BaCd2Si3O9 (space group P-1)
functional: r²SCAN
average Bader volume of Ba: 23.8 Å3
average Bader volume of Cd: 14.6 Å3
average Bader volume of Si: 2.8 Å3
average Bader volume of O: 14.9 Å3

Hf₂FeRh (space group Fm3̄m)
functional: r²SCAN
CIELAB lightness: 78
CIELAB a* (+ red, − green): -2
b* coordinate in CIELAB colour space: 7
CIELAB chroma: 7

C₁₅H₁₀F₂O (space group P1̄)
functional: r²SCAN+rVV10
electric field gradient (EFG) V_zz at oxygen nuclei: -17.2 ×10²¹ V/m²
η of the EFG at O: 0.14
O quadrupolar coupling constant C_Q (absolute value): 10.6 MHz
highest ν_NQR(O): 3.18 MHz

antiperovskite Fe₃AgN
functional: r²SCAN
net spin moment: 1.62 Bohr magnetons per atom

Ti₂AuSi₂ (space group P4/mbm)
functional: r²SCAN
N(E_F) including spin-orbit coupling: 0.51 per eV per atom

BaCa₂Si₆ (space group Immm)
functional: r²SCAN
mean net atomic charge of Ba from Bader analysis: 1.34 e
mean net atomic charge of Ca from Bader analysis: 1.30 e
mean net atomic charge of Si from Bader analysis: -0.66 e

KPO₂F₂ (space group Pnma)
functional: r²SCAN
volume: 15.4 Å³ per atom
experiment: volume 15.87 Å³/atom (diffraction)

MgPuI6 (space group P-31m)
functional: r²SCAN+rVV10
average Bader volume of Mg: 6.4 Å3
average Bader volume of Pu: 21.0 Å3
average Bader volume of I: 49.6 Å3

Pr₂Rh₃Si (space group R3̄m)
functional: r²SCAN
Pr 5d projected DOS at the Fermi level (states/eV per Pr atom): 0.45
Rh 4d projected DOS at the Fermi level (states/eV per Rh atom): 0.38
Si 3p projected DOS at the Fermi level (states/eV per Si atom): 0.39

BaEuI₄ (space group C2/c)
functional: r²SCAN+rVV10
site-resolved magnetic moment (Eu): 6.93 μ_B

Sr5ZnIn4 (space group P4/mmm)
functional: r²SCAN
spectral extent of optical hyperbolicity: 0.00 eV
average imaginary part of the interband relative permittivity (800–2500 nm): 19

Sr8As2P3 (space group Cmmm)
functional: r²SCAN+rVV10
d_NN(Sr–P): 3.03 angstrom
d_NN(Sr–As): 3.09 angstrom

Ba₄CePu₃O₁₂ (space group Im3̄m)
functional: r²SCAN
hull distance: 46 meV atom⁻¹
atomisation energy per atom: 6.11 eV per atom
density: 7.84 g cm⁻³
formation energy with SOC: -3.340 eV per atom

Li₃Tl₂Br₅ (space group C2/m)
functional: HSE06
calculated minimum direct band gap: 4.22 eV
calculated energy gap including spin-orbit interaction: 3.59 eV
calculated min. direct gap (incl. SOC): 3.90 eV

Ta4BC (space group P2/m)
functional: r²SCAN
free-carrier plasma frequency: 4.16 eV
rms Fermi velocity ⟨v_F²⟩^(1/2): 4.35 ×10⁵ m/s
ρλ: 13.2 ×10⁻¹⁶ Ω m²
smallest intraband plasma frequency: 3.88 eV
largest principal value of ω_p: 4.63 eV
product of resistivity and electron mean free path along the most favourable axis: 10.5 ×10⁻¹⁶ Ω m²

CuMnCrSe₄ (space group Imma)
functional: r²SCAN
bulk modulus B: 76 GPa